Simulation summary

Q: What does r2SCAN give for orthorhombic Ti₂NbVO₈ [Pmmm]?
A: The density of states within about 0.4 eV of the Fermi energy is 0.308 states/eV per atom, the spin polarization P close to the Fermi level is 58.02 % and the largest atomic spin magnetic moment is 1.476 μ_B.

Task: estimate the SG4 result for tetragonal Hf₆ZrTiN₂ [P4/mmm] (P4/mmm order with 33% unlike pairs).
Answer: density of states within about 0.4 eV of the Fermi energy 0.886 states/eV per atom

Q: What does AM05 give for orthorhombic WFeB₂ [Pnma] (+2% uniaxial strain along [001])?
A: The density of states within about 0.4 eV of the Fermi energy is 0.515 states/eV per atom.

Q: What does r²SCAN+rVV10 give for monoclinic In₂BPAs₂ [Pm]?
A: The density of states within about 0.4 eV of the Fermi energy is 0.067 states/eV per atom.

Q: What does r2SCAN give for monoclinic BaAg₂IrF₈ [P2/m]?
A: The density of states within about 0.4 eV of the Fermi energy is 0.404 states/eV per atom, the spin polarization P close to the Fermi level is -52.63 % and the largest atomic spin magnetic moment is 0.599 μ_B.

Q: What does r2SCAN give for cubic MgNi₃O₄ [Pm-3n]?
A: The density of states within about 0.4 eV of the Fermi energy is 0.262 states/eV per atom.

Task: estimate the optB88-vdW result for trigonal RhGe₄ [P3₁21] (remark: doubtful: the average over energy may be far from the value at the Fermi level itself, and can even change the other way).
Answer: density of states within about 0.4 eV of the Fermi energy 0.266 states/eV per atom

Task: estimate the PBEsol result for trigonal TiTa₃Si₂C₆ [P3m1].
Answer: density of states within about 0.4 eV of the Fermi energy 0.263 states/eV per atom

Q: What does r2SCAN give for Y2Co6Al3B [P-6m2] (-3% uniaxial strain along [0001])?
A: The density of states within about 0.4 eV of the Fermi energy is 0.679 states/eV per atom and the largest atomic spin magnetic moment is 0.785 μ_B.

Q: What does r2SCAN give for Chevrel-phase NpMo₆Se₈?
A: The density of states within about 0.4 eV of the Fermi energy is 0.444 states/eV per atom, the spin polarization P close to the Fermi level is 39.48 % and the largest atomic spin magnetic moment is 3.426 μ_B.

Task: estimate the PBEsol result for MoCu3S4 [P-42m].
Answer: density of states within about 0.4 eV of the Fermi energy 0.414 states/eV per atom and ΔE relative to the P-43m configuration 53.65 meV atom⁻¹

Q: What does rev-vdW-DF2 give for trigonal Zr₂TiCrS₈ [P-3m1] (on the lattice of Zr2TiTaS8)?
A: The density of states within about 0.4 eV of the Fermi energy is 0.315 states/eV per atom, the spin polarization P close to the Fermi level is 49.95 % and the largest atomic spin magnetic moment is 2.472 μ_B.

Task: estimate the PBEsol result for orthorhombic MnFe₈Ni₃ [Pmmm] (on the lattice of MnFe8Pd3).
Answer: density of states within about 0.4 eV of the Fermi energy 1.020 states/eV per atom, spin polarization P close to the Fermi level -48.42 % and largest atomic spin magnetic moment 3.286 μ_B

Task: estimate the PBEsol result for monoclinic TiAlTa₂O₈ [P2].
Answer: density of states within about 0.4 eV of the Fermi energy 0.320 states/eV per atom, spin polarization P close to the Fermi level 56.09 % and largest atomic spin magnetic moment 0.625 μ_B

Q: What does PBEsol give for tetragonal MnGe₂ [P4/mmm] (spins ferromagnetic)?
A: The density of states within about 0.4 eV of the Fermi energy is 0.637 states/eV per atom, the spin polarization P close to the Fermi level is -36.01 % and the largest atomic spin magnetic moment is 0.680 μ_B.

Task: estimate the PBEsol result for In3Bi3Se7S [R3m] (+2.25% biaxial strain in the (11-20) plane).
Answer: density of states within about 0.4 eV of the Fermi energy 0.253 states/eV per atom, strain energy per atom 4.356 meV atom⁻¹ and average of the two in-plane principal stresses (tension taken as positive) 1.109 GPa

Q: What does r2SCAN give for cubic Hf₄GaO₈ [F-43m] (-1.5% biaxial strain in the (001) plane, other dimensions held)?
A: The density of states within about 0.4 eV of the Fermi energy is 0.219 states/eV per atom, the strain energy per atom is 5.437 meV atom⁻¹ and the average of the two in-plane principal stresses (tension taken as positive) is -3.965 GPa.

Q: What does PBEsol give for tetragonal MnFe₃Ni₁₂ [P4/mmm] (+1% uniaxial strain along [110])?
A: The density of states within about 0.4 eV of the Fermi energy is 0.843 states/eV per atom, the spin polarization P close to the Fermi level is -38.71 %, the largest atomic spin magnetic moment is 3.229 μ_B, the strain energy per atom is 0.939 meV atom⁻¹ and the uniaxial tensile stress (negative in compression) is 2.817 GPa.

Task: estimate the r2SCAN result for monoclinic Pd₂PSb₂Cl [P2₁].
Answer: density of states within about 0.4 eV of the Fermi energy 0.274 states/eV per atom

Task: estimate the BEEF-vdW result for Fe4Ge [I4/m] (spins up-up-down).
Answer: density of states within about 0.4 eV of the Fermi energy 1.297 states/eV per atom, spin polarization P close to the Fermi level -5.25 %, largest atomic spin magnetic moment 1.915 μ_B and energy relative to the FM-initialized state 241.1 meV per Fe atom

Task: estimate the PBEsol result for tetragonal BaMn₂Ge₂ [I4/mmm] (spins alternating (001) planes).
Answer: density of states within about 0.4 eV of the Fermi energy 0.614 states/eV per atom, largest atomic spin magnetic moment 2.207 μ_B and ΔE vs. FM start -13.06 meV per Mn atom
When BaMn2Ge2 (I4/mmm) is measured, the ordered moment is 3.66 μB (for Mn, 2 K, neutron powder diffraction).

Task: estimate the PBEsol result for tetragonal CoSnF₆ [I4/m] (spins ferromagnetic) (remark: doubtful: the run may have ended in a false, metastable or unconverged electronic or spin state).
Answer: density of states within about 0.4 eV of the Fermi energy 0.523 states/eV per atom and spin polarization P close to the Fermi level -99.99 %

Task: estimate the PBEsol result for Mg4Ta2Ni3Pd3 [P4/mmm].
Answer: density of states within about 0.4 eV of the Fermi energy 0.532 states/eV per atom

Q: What does PBEsol give for trigonal BaSrZn₆In [P-3m1] (P-3m1 order with 0% unlike pairs)?
A: The density of states within about 0.4 eV of the Fermi energy is 0.471 states/eV per atom and the ΔE relative to the P3m1 configuration is -4.498 meV atom⁻¹.

Q: What does BEEF-vdW give for orthorhombic Ti₃Co₃RuAl [C222₁] (+6.75% shear strain between [100] and [010])?
A: The density of states within about 0.4 eV of the Fermi energy is 0.731 states/eV per atom, the spin polarization P close to the Fermi level is 29.78 % and the largest atomic spin magnetic moment is 0.820 μ_B.

Q: What does SG4 give for tetragonal Au₁₅AgSn₄ [P4/mmm]?
A: The density of states within about 0.4 eV of the Fermi energy is 0.355 states/eV per atom.

Task: estimate the HSEsol result for monoclinic Cu₅Au₅Sn₂ [P2].
Answer: density of states within about 0.4 eV of the Fermi energy 0.228 states/eV per atom

Task: estimate the HISS result for monoclinic Ag₄In₃Sn₃ [P2/c] (on the lattice of Ni4In3Sn3).
Answer: density of states within about 0.4 eV of the Fermi energy 0.236 states/eV per atom

Task: estimate the PBEsol result for tetragonal Pt₂PdFe₉ [P4/mmm] (-1.5% uniaxial strain along [001], other dimensions held).
Answer: density of states within about 0.4 eV of the Fermi energy 1.218 states/eV per atom, spin polarization P close to the Fermi level -31.54 % and largest atomic spin magnetic moment 2.640 μ_B

Task: estimate the LDA result for monoclinic HfSi₃Se₈ [C2/m].
Answer: density of states within about 0.4 eV of the Fermi energy 0.270 states/eV per atom

Task: estimate the PBEsol result for InCr4NiSe8 [F-43m] (+2.25% uniaxial strain along [001], other dimensions held) (remark: doubtful).
Answer: density of states within about 0.4 eV of the Fermi energy 0.419 states/eV per atom, spin polarization P close to the Fermi level 70.55 %, largest atomic spin magnetic moment 2.877 μ_B, strain energy per atom 3.433 meV atom⁻¹ and uniaxial tensile stress (negative in compression) 2.373 GPa

Task: estimate the PBEsol result for tetragonal TiMnFe₂Ir₂Al₂ [P-4m2] (P-4m2 order with 100% unlike pairs).
Answer: density of states within about 0.4 eV of the Fermi energy 0.503 states/eV per atom, spin polarization P close to the Fermi level 75.49 % and largest atomic spin magnetic moment 2.744 μ_B